C12H12Br6N6Re (P-1): theory against experiment

### Volume
| source | value | notes |
|---|---|---|
| expt. | 13.48 Å³/atom | 287 K, diffraction |
| r²SCAN+rVV10 | 13.29 Å³/atom | calculated |